| crystal | space group | case | observed | method | remark | result |
|---|---|---|---|---|---|---|
| BP | R-3m, #166 | - | BP (F-43m): volume 11.77 Å³/atom (diffraction) | r2SCAN meta-GGA | - | mean atomic volume 11.7 Å^3/atom |
| Ba2SrO3 | Immm, #71 | ε_[010] = +3%, uniaxial | - | r2SCAN meta-GGA | - | unit cell dimension a 3.788 angstrom; b 5.580 angstrom; length of lattice vector c 11.47 angstrom; ρ 5.620 g/cm^3; mean nearest-neighbour (NN) spacing 2.641 angstrom; shortest Ba–neighbor distance in the first coordination shell 2.685 angstrom |
| Ca2IrCuN2 | Pmmm, #47 | - | - | WC | doubtful: it includes the strain energy of another functional's geometry | ΔH_f -0.66 eV per atom |
| VCrB2 | Amm2, #38 | at p = 2.5 GPa | - | PET-MAD-S 1.6 (machine-learned potential) | - | mean atomic volume 8.5 Å^3/atom |
| SrYAuSe3 | Cmcm | - | - | r²SCAN-L | - | mean atomic volume 25.5 Å^3/atom |
| BeZnS2 | Pmc21, #26 | - | - | r2SCAN meta-GGA | - | mean atomic volume 16.9 Å^3/atom |
| rock-salt GaN | Fm-3m | -3% biaxial strain in the (111) plane | - | GFN1-xTB (tight binding) | - | E_strain 14.98 meV per atom; ⟨σ_∥⟩ (tension positive) -7.639 GPa |
| MgZn3S2Se2 | R3m | -1% uniaxial strain along [0001] | - | r2SCAN meta-GGA | - | lowest zone-center optical phonon frequency (negative if imaginary) 45.77 cm^-1; ⟨ε_∞⟩ 5.367; directionally averaged long-wavelength refractive index 2.317; birefringence Δn (n_e − n_o) -0.022 |
| BaZnOPo | P63mc, #186 | - | - | r2SCAN meta-GGA | - | m_h* (harmonic average over directions) 0.249 m0 |
| AlGa2N3 | Imm2, #44 | - | AlGa2N3 (alloy, P63mc): band gap 4.09 eV (film, photoluminescence peak) | r²SCAN0 | - | computed VBM–CBM gap 4.78 eV |
| NbO | Pm-3m | +1% uniaxial strain along [111] | - | LAK | - | electronic density of states near the Fermi level (within about 0.2 eV) 0.334 states/eV per atom; E_strain 1.051 meV per atom; uniaxial tensile stress (negative in compression) 2.861 GPa |
| C11b Ti2Pd | - | - | - | GAM | - | ρ_0λ within the basal plane 10.79 10⁻¹⁶ Ω m²; ρλ along the c-axis 13.43 10⁻¹⁶ Ω m² |
| Zr4ZnGa | I422, #97 | - | - | TM | - | electronic density of states near the Fermi level (within about 0.2 eV) 0.890 states/eV per atom |
| Rh4As4Se3S | R3 | - | - | HSE06 hybrid DFT | - | ΔH_f -0.81 eV per atom |
| La2Zn2GeSn | P-6m2, #187 | - | - | MS2 | doubtful: it includes the strain energy of another functional's geometry | ΔH_f -0.70 eV per atom |
| Zr3MnO | Pm-3m, #221 | ε_[110] = -3%, uniaxial | - | PBEsol+U | doubtful | E_strain 7.631 meV per atom; uniaxial tensile stress (negative in compression) -4.528 GPa |
| Cs2HgSe | Fm-3m, #225 | - | - | WC | - | electron effective mass m* 0.32 m0 |
| Zr4SeS | C2/m, #12 | - | - | r2SCAN meta-GGA | - | electronic density of states near the Fermi level (within about 0.4 eV) 0.541 states/eV per atom; highest Γ-point phonon frequency of the simulation cell 288.2 cm^-1; excess enthalpy over a mechanical mixture of P63/mmc Zr2S and P63/mmc Zr2Se 10.41 meV per atom |
| alpha-SnSe | Pnma, #62 | ε_[100] = -0.8%, uniaxial | unstrained SnSe (Fm-3m): volume 27.27 Å³/atom (diffraction) | r²SCAN+rVV10 | - | mean atomic volume 27.2 Å^3/atom |
| Zn2SnO4 | Imma | - | - | HSE06 hybrid DFT | - | computed direct band gap 1.788 eV |
| zincblende BeSe | F-43m, #216 | at p = 10 GPa | BeSe (F-43m): highest zone-centre phonon 501 cm⁻¹ (film, Raman scattering) | PBEsol+D3(BJ) | without LO-TO splitting | top zone-centre optical mode 605 cm^-1 |
| VPd2Al | Fm-3m, #225 | - | - | AM05 | not the ground state | net spin moment 0.44 Bohr magnetons per atom |
| MgAgZn | P-6m2 | - | - | DFT (PBEsol) | - | electronic density of states near the Fermi level (within about 0.2 eV) 0.273 states/eV per atom; Fermi velocity averaged over the Fermi surface 10.58 10⁵ m/s; VRH shear modulus G 34.85 GPa; Young's modulus E in the Hill approximation 90.58 GPa; elastic constant C11 155.1 GPa; elastic constant C12 74.11 GPa |
| CaScB4 | P6/mmm, #191 | - | - | rev-vdW-DF2 | - | computed VBM–CBM gap 0.00 eV |
| Au6Sb3TeSe2 | Cm, #8 | - | - | PET-OMAD-S (machine-learned potential) | - | ΔH_f -0.03 eV per atom |
| hexagonal CdTe | - | at p = 2 GPa | CdTe (P63mc): band gap 1.47 eV (film, UV-Vis absorption) | GLLB-SC | - | computed VBM–CBM gap 1.55 eV |
| NbPtAg4 | F-43m, #216 | at the lattice parameters of NbPtCu4 | - | AM05 | - | electronic density of states near the Fermi level (within about 0.2 eV) 0.582 states/eV per atom |
| Ba2Pd2TeSe | C2/m, #12 | - | - | r2SCAN meta-GGA | - | ΔH_f -1.39 eV per atom |
| MgLaPt2Al2 | P-3m1, #164 | - | - | HSE06 hybrid DFT | - | computed VBM–CBM gap 0.00 eV |
| Sc2AsS | R-3m | - | - | DFT (PBEsol) | without LO-TO splitting | top zone-centre optical mode 308 cm^-1 |
| Ru3Rh | Pm-3m, #221 | - | - | DFT-LDA | - | electronic density of states near the Fermi level (within about 0.4 eV) 0.996 states/eV per atom; VRH shear modulus G 222.6 GPa; Young's modulus E in the Hill approximation 550.7 GPa; highest Γ-point phonon frequency of the simulation cell 188.1 cm^-1; enthalpy of mixing ΔH_mix with respect to pure Fm-3m rhodium and Fm-3m ruthenium -10.16 meV per atom; ν_VRH 0.237 |
| Be4Se3O | Amm2, #38 | - | - | r2SCAN meta-GGA | - | electron effective mass m* 0.40 m0 |